Crystal  Space group  System  Functional  Remark  Result  experiment
hcp Li  -  +3.6% biaxial strain in the (11-20) plane  optB88-vdW  -  density of states within about 0.2 eV of the Fermi level 0.487 states/eV per atom; mean Fermi velocity 8.085 10⁵ m/s; energy relative to the unstrained cell 4.460 meV/atom; mean in-plane stress, positive in tension 0.995 GPa  -
ReB4  Immm  +0.75% biaxial strain in the (010) plane  DFT-PBE  -  lattice constant a 3.017 Å; lattice constant b 4.926 Å; lattice constant c 5.725 Å; density 8.959 g/cm³; mean distance to the nearest neighbour 1.859 Å; shortest distance from Re to its first shell of neighbours 2.194 Å  -
TiZrSr2O6  P4/mmm  -  DFT-PBE  doubtful  mean electron mass 0.70 m_e  -
NbTiN2  P4/mmm  -1.6% biaxial strain in the (001) plane  DFT-PBE  -  density of states within about 0.2 eV of the Fermi level 0.446 states/eV per atom; mean Fermi velocity 7.897 10⁵ m/s  -
CrNbN2  Pmm2  -  CHGNet 0.3.0 (machine-learned potential)  -  volume 9.8 Å³/atom  -
RuBiO3  R3c  -1.6% biaxial strain in the (0001) plane  DFT-PBE  -  volume 12.3 Å³/atom  -
ReSSe  P63mc  -  PBE+D3(BJ)  -  energy of formation -0.27 eV/atom  -
Zn2Hg3S3Se2  R3m  -  Stillinger-Weber (force field)  -  lowest optical phonon at the zone centre (negative if imaginary) 33.87 cm⁻¹  -
ordered Hf0.5Ti0.5Si2  Amm2  +2% uniaxial strain along [001]  SevenNet-0 (machine-learned potential)  -  energy relative to the unstrained cell 1.714 meV/atom; uniaxial stress, positive in tension 1.801 GPa  -
ordered InSb0.75As0.25  P3m1  -  SevenNet-l3i5 (machine-learned potential)  -  volume 34.7 Å³/atom  -
CdCaF4  R-3m  on the lattice of PbCdF4  DFT-PBE  -  lowest optical phonon at the zone centre (negative if imaginary) 71.15 cm⁻¹; mean electronic relative permittivity 2.495; long-wavelength refractive index (mean over directions) 1.579; birefringence (extraordinary less ordinary index) -0.006  -
ordered BiBr1.5I1.5  -  free-standing 2D crystal, +1.2% uniaxial strain in its plane, at right angles to a shortest lattice vector  PET-OMat-S (machine-learned potential)  -  energy relative to the unstrained cell 0.277 meV/atom; uniaxial stress, positive in tension 0.113 N/m  -
ZrWS4  P1  -  DFT-PBEsol  doubtful: it includes the strain energy of another functional's geometry  energy of formation -0.69 eV/atom  -
In2GeSiO7  Cm  -1% uniaxial strain along [100]  PET-OMAD-S (machine-learned potential)  -  volume 12.4 Å³/atom  -
NaNbO2  P63/mmc  -  DFT-PBE  -  density 5.519 g/cm³; mean distance to the nearest neighbour 2.203 Å; lattice constant a 2.971 Å; lattice constant c 11.64 Å; shortest distance from Nb to another atom 2.154 Å  a = 2.955, c = 11.647 Å (diffraction)
InY2N3  C2/m  -  MACE-MPA-0+D3(BJ) (machine-learned potential)  -  energy of formation -1.22 eV/atom  -
Nb2TaK3O9  Cm  +3% biaxial strain in the (001) plane, other dimensions held  DFT-PBEsol  -  energy relative to the unstrained cell 16.99 meV/atom; mean in-plane stress, positive in tension 6.426 GPa  -
LuScO3  C2/m  -  MACE-MPA-0 (machine-learned potential)  -  shear modulus (Hill average) 54.31 GPa; Young's modulus (Hill average) 144.4 GPa  -
NiK2Cl4  P4/mmm  -  DFT-PBEsol  -  energy of formation -1.41 eV/atom  -
Cr2S3  R-3  +2.4% uniaxial strain along [0001]  PBEsol+U  -  largest spin moment on one atom 3.021 μB  unstrained Cr2S3 (β, R-3): ordered moment = 1.82 μB (for Cr, 4.2 K, Cr III site)
RuHfSi  F-43m  -  DFT-PBEsol  without LO-TO splitting  top optical phonon 237 cm-1  -
Pd3V  I4/mmm  -  DFT-PBE  -  volume 14.7 Å³/atom  -
ordered W0.5Mo0.5Te2  P-3m1  +1.6% biaxial strain in the (0001) plane, other dimensions held  rev-vdW-DF2  doubtful  energy relative to the unstrained cell 6.027 meV/atom  -
CoNiSi2  P21  -  revPBE  doubtful: it includes the strain energy of another functional's geometry  energy of formation -0.45 eV/atom  -